Calculations on Pb4Sn2Sb2O13 (Imm2) with mBJ yield a calculated lowest direct band-gap energy E_dir of 2.731 eV. Calculations on NaNCO (R3m) with HSE06@PBE yield a calculated lowest direct band-gap energy E_dir of 6.062 eV. With PBE, we obtain for Ga2AsSb (Pmm2) (+2.4% biaxial strain in the (100) plane) an energy relative to the unstrained structure of 10.46 meV/atom and a mean in-plane normal stress in the tension-positive convention of 2.552 GPa. Calculations on cubic BZO with PBEsol yield an average volume per atom of 14.7 Å^3/atom. In the lab, it shows a volume of 14.73 Å³/atom (diffraction).